DFT results

Compound & Symmetry & System & Theory & Result & measured \\
\hline
chalcopyrite MgSiN2 & I-42d & +3% uniaxial strain along [110], other dimensions held & HSE06@PBE & computed minimum direct band gap 4.947 eV & MgSiN2 (Pna21): smallest direct gap 6.35 eV (film, optical transmittance) \\
cubic CaTiO3 & Pm-3m & at 2.5 GPa & PET-OMat-S (machine-learned potential) & bulk modulus 185 GPa & CaTiO3 (Pnma) at ambient pressure: bulk modulus 179 GPa \\
cubic Te & Pm$\bar{3}$m & - & PW91+SOC & density of electronic states g(E) within roughly 0.2 eV on either side of the Fermi level 0.595 states/eV per atom; mean Fermi speed 13.88 10⁵ m/s & - \\
rhombohedral Co$_{2}$PtCu$_{4}$ intermetallic & R3m & -3.6% biaxial strain in the (0001) plane, other dimensions held & DFT-PBEsol & net spin moment 0.46 Bohr magnetons per atom & - \\